DFT (PBE) run on cubic ZrO2, at p = 3 GPa finished: cell volume per atom = 11.0 Å³/atom; vs measured: ZrO2 (Fm-3m) at ambient pressure: volume = 10.99 Å³/atom (diffraction)
optB88-vdW run on BN in P-6m2 finished: cell volume per atom = 6.1 Å³/atom; vs measured: BN (F-43m): volume = 5.91 Å³/atom (diffraction)
DFT (PBEsol) run on InAl3O6 in R3 finished: cell volume per atom = 9.5 Å³/atom
rev-vdW-DF2 run on SnZnS2 in P-6m2, at p = 1.5 GPa finished: cell volume per atom = 25.6 Å³/atom